Task: estimate the r²SCAN result for CaBr4 (space group C2/m).
Answer: atomic volume 35 A^3/atom

Task: estimate the r2SCAN+U result for SrCaCu2O4 (space group P4/mmm).
Answer: atomic volume 12 A^3/atom

Q: What does HSEsol give for InSbTe3 (space group R3m)?
A: The atomic volume is 34 A^3/atom.

Task: estimate the r²SCAN result for MgS (space group F-43m).
Answer: atomic volume 23 A^3/atom
Experiment gives MgS (Fm-3m) a volume of 17.61 Å³/atom (diffraction).

Q: What does r²SCAN give for TiFe14Si (space group Cmmm)?
A: The atomic volume is 12 A^3/atom.

Task: estimate the r²SCAN result for Tm2MgGe2 (space group P4/mbm).
Answer: atomic volume 21 A^3/atom

Q: What does r²SCAN give for Co3GaGe2 (space group P6/mmm)?
A: The atomic volume is 14 A^3/atom.

Q: What does r2SCAN+U give for ZnMnSn2O6 (space group R3)?
A: The atomic volume is 12 A^3/atom.

Q: What does r²SCAN give for CuIn3Se5 (space group C2221)?
A: The atomic volume is 27 A^3/atom.

Task: estimate the r2SCAN+U result for Ni11NbO8(BO3)4 (space group C2/c).
Answer: atomic volume 9 A^3/atom

Q: What does r2SCANh give for Ca4AsCl5 (space group C2/m)?
A: The atomic volume is 28 A^3/atom.

Q: What does r²SCAN give for Nd4Zn3Ga (space group R-3m)?
A: The atomic volume is 25 A^3/atom.